First-principles data

AgTi [#221] | DFT (PBEsol) | heat of formation: 0.12 eV/atom; vs lab value: AgTi (P4/nmm): formation enthalpy = -3.199 kJ/mol (powder, direct synthesis calorimetry)
CsGdS2 [P63/mmc] | hybrid DFT (HSE06) (remark: doubtful: it includes the strain energy of another functional's geometry) | heat of formation: -1.98 eV/atom